fluorite-type Al2Cu [Fm-3m], Ag substituting for Cu, 1 in 8 by DFT (PBEsol) => lattice parameter along the a axis 5.762 Å, average bond length at the dopant site (8 nearest neighbors) 2.584 Å, relative variation of the volume per atom 2.143 %
zinc-blende ZnO by AM05 => cell volume per atom 11.8 Å³/atom [experimental value: ZnO (P63mc): volume 11.90 Å³/atom (293 K, diffraction)]